First-principles data

Task: estimate the GGA-PBE result for nickel (Fm-3m, no. 225).
Answer: elastic stiffness constant C12 156.2 GPa, elastic stiffness constant C44 127.5 GPa, maximum atom-resolved spin moment 0.650 μ_B, Poisson's ratio (Voigt–Reuss–Hill average) 0.294, longitudinal sound speed in the polycrystalline material 5.975 km/s and polycrystalline transverse sound velocity 3.228 km/s
Experimentally, it has a C12 of 147.3 GPa (fcc), a C44 of 125 GPa (fcc), an ordered moment of 0.6 μB (fcc, for Ni, 0 K, neutron diffraction), a Poisson's ratio of 0.306 (isotropic, unmagnetised), a longitudinal speed of sound of 5814 m/s (polycrystal, hard) and a transverse speed of sound of 2.98 km/s (polycrystal, ultrasonic).

Task: estimate the GGA-PBE result for fcc cobalt.
Answer: elastic stiffness constant C12 172.2 GPa, elastic stiffness constant C44 144.3 GPa, maximum atom-resolved spin moment 1.670 μ_B, Poisson's ratio (Voigt–Reuss–Hill average) 0.294, longitudinal sound speed in the polycrystalline material 6.202 km/s and polycrystalline transverse sound velocity 3.347 km/s
Experimentally, Co (Fm-3m) has a C12 of 160 GPa (298 K), a C44 of 92 GPa (298 K) and a Poisson's ratio of 0.337 (β (fcc), 298 K). Experimentally, Co (P63/mmc) has a longitudinal speed of sound of 5.73 km/s (298 K) and a transverse speed of sound of 3000 m/s. Experimentally, Co (cubic close-packed (fcc), nanocrystalline, Fm-3m) has an ordered moment of 1.8 μB (film, 21.6 nm, for Co, 300 K, SQUID magnetometry).

Task: estimate the rSCAN result for bcc iron.
Answer: elastic stiffness constant C12 165.8 GPa, elastic stiffness constant C44 96.53 GPa, maximum atom-resolved spin moment 2.726 μ_B, Poisson's ratio (Voigt–Reuss–Hill average) 0.351, longitudinal sound speed in the polycrystalline material 5.836 km/s and polycrystalline transverse sound velocity 2.797 km/s
Experiment gives it a C12 of 141 GPa (α, bcc, single crystal, 298 K), a C44 of 116 GPa (α (ferrite), single crystal), an ordered moment of 2.18 μB (for Fe, spin moment, 3d plus 4s, neutron diffraction), a Poisson's ratio of 0.29 (α, bcc), a longitudinal speed of sound of 5920 m/s (acoustic wave velocities) and a transverse speed of sound of 3.11 km/s (polycrystal, 300 K).